Within rev-vdW-DF2, elemental sulfur (S) (space group C2/m) is found to have a volume of 23 Å³ per atom. As measured, S (Fddd) has a volume of 25.32 Å³/atom (diffraction).
CaAs4 (space group P21/c) was studied in DFT-PBEsol (remark: without LO-TO splitting), where its top optical phonon equals 272 cm⁻¹.
Cu4Hg2SiGeS4Se4 (space group P1) (at 2 GPa) was studied in DFT-HSE06, where its longest distance from Ge to its first shell of neighbours equals 2.356 Å and its change in volume equals -2.811 %.
Mn7Ru (space group Im-3m) was studied in DFT-PBEsol, where its lowest optical phonon at the zone centre (negative if imaginary) equals -103.9 cm⁻¹.
Within DFT-PBEsol, NaAg3HfS4 (space group Ima2) is found to have a hole mass (harmonic mean over directions) of 1.419 m_e and an energy relative to the P-43m order of 90.31 meV/atom.
PbRuO3 (space group P2_1/m) (at 2 GPa) was studied in r2SCANh, where its calculated band gap equals 1.0 eV.
Within DFT-PBEsol, ReCoIn (space group I4mm) (on the lattice of MnCoIn) is found to have a calculated band gap of 0.0 eV.
Pd2Au3CuIn3 (space group P-62m) (at 5 GPa) was studied in DFT-r2SCAN, where its density of states within about 0.2 eV of the Fermi level equals 0.288 states/eV per atom.
Fe2CoPd9 (space group P4/mmm) (+6.75% shear strain between [001] and [100]) was studied in PBEsol+DMFT, where its calculated band gap equals 0.0 eV.
La2CoLiC (space group P4/mmm) was studied in DFT-HSE06 (remark: without LO-TO splitting), where its top optical phonon equals 663 cm⁻¹.
Within DFT-PBEsol, BaAl2ZrO6 (space group R-3) (remark: doubtful) is found to have a hole mass (harmonic mean over directions) of 2.120 m_e.
Within rMS-RPBEl, Mg2Nb2O7 (space group C2/m) is found to have a calculated band gap of 3.8 eV.
YAuAg (space group I4mm) was studied in DFT-PBEsol, where its density equals 10.73 g/cm³, its mean distance to the nearest neighbour equals 2.951 Å, its lattice constant a equals 3.679 Å, its lattice constant c equals 9.000 Å and its mean distance from the Y site to its 10 nearest neighbours equals 3.005 Å.
Within MACE-MPA-0 (machine-learned potential), α-PbO2-type tin(IV) oxide (space group Pbcn) is found to have an energy of formation of -1.8 eV per atom. Experiment gives SnO2 (tetragonal, P42/mnm) a formation enthalpy of -577.6 kJ/mol (298.15 K).
Within DFT-PBEsol, K2NiF4-type Ba2ZrO4 is found to have a shear modulus (Hill average) of 58.90 GPa, a Young's modulus (Hill average) of 151.6 GPa, an elastic constant C11 of 232.6 GPa, an elastic constant C12 of 56.79 GPa and an elastic constant C13 of 71.17 GPa.
Within DFT-PBEsol, Nb2W5 (space group R-3m) (+1% biaxial strain in the (11-20) plane) is found to have a density of states within about 0.2 eV of the Fermi level of 0.412 states/eV per atom, an energy relative to the unstrained cell of 4.278 meV/atom and a mean in-plane stress, positive in tension of 4.415 GPa.
RbKOsO2F4 (space group Cm) was studied in DFT-HSE06, where its calculated band gap equals 3.2 eV.
GaAl3P2As2 (space group Cmm2) was studied in DFT-r2SCAN, where its energy of formation equals -0.6 eV per atom.
Within DFT-HSE06, Sc3Au2In (space group P4/mmm) is found to have a calculated band gap of 0.0 eV.
KInO2 (space group R-3m) was studied in ωB97X, where its volume equals 17 Å³ per atom.
Within DFT-r2SCAN, Rb3BiAs6Se12 (space group P-3) is found to have a mean electron mass of 0.37 electron masses.
CsInMo2O8 (space group P-3m1) (-1.2% uniaxial strain along [11-20]) was studied in DFT-r2SCAN (remark: doubtful), where its hole mass (harmonic mean over directions) equals 3.315 m_e.
Within DFT-r2SCAN, HfScZn4 (space group P6_3mc) is found to have a volume of 16 Å³ per atom.
Co2Pt2Cu3 (space group R3m) was studied in DFT-r2SCAN, where its net moment equals 0.6 μB per atom.
V5ReRu4 (space group P4/mmm) was studied in rev-vdW-DF2, where its volume equals 13 Å³ per atom.
C14H16Cu2N8S4 (space group P-1) (at 0.5 GPa) was studied in r2SCAN+rVV10, where its net moment equals 0.0 μB per atom.
Sn3S2Te4 (space group P3m1) was studied in HSE06+D3(BJ), where its density of states within about 0.2 eV of the Fermi level equals 0.169 states/eV per atom.
Within PET-OMat-S (machine-learned potential), Eu2InBi5 (space group I4/mmm) (remark: not the ground state; without LO-TO splitting) is found to have a top optical phonon of 92 cm⁻¹.
Within DFT-HSE06, Pb2HfNbO6 (space group P4/mmm) (remark: doubtful) is found to have a density of states within about 0.2 eV of the Fermi level of 0.382 states/eV per atom.
cadmium metaborate (CdB2O4) (space group I4/m) (-3.6% uniaxial strain along [001]) was studied in TASK, where its hole mass (harmonic mean over directions) equals 1.412 m_e.
PdTaF6 (space group Fm-3m) (at 6 GPa) was studied in DFT-PBEsol, where its calculated band gap equals 0.0 eV.
CdMg3Se2Te2 (space group R3m) (at 2 GPa) was studied in DFT-PBEsol, where its volume equals 29 Å³ per atom.